According to DFT-PBEsol, InNi2U2 in P4/mbm has a volume of 18 Å³ per atom.
According to vdW-DF2, magnesium metatitanate in P4mm has a volume of 13 Å³ per atom. In the lab, MgTiO3 (R-3) shows a volume of 10.26 Å³/atom (diffraction).
At the DFT-PBEsol level, Ga2AgCuW4 in Pm (-1.5% biaxial strain in the (001) plane) shows a volume of 15 Å³ per atom.
At the DFT-HSE06 level, W2Ba3O9 in R-3m shows a volume of 14 Å³ per atom. When W2Ba3O9 (R-3c) is measured, the volume is 14.80 Å³/atom (diffraction).
At the DFT-r2SCAN level, InNbBr5 in Imma shows a volume of 39 Å³ per atom.
At the PET-OMAD-S (machine-learned potential) level, MoS3 in Imma shows a volume of 18 Å³ per atom.
According to DFT-PBEsol, Nb4Zr in C2/m has a volume of 18 Å³ per atom.
At the DFT-PBEsol level, lanthanum copper oxide in Cmce shows a volume of 13 Å³ per atom. Experimentally, it has a volume of 13.58 Å³/atom (diffraction).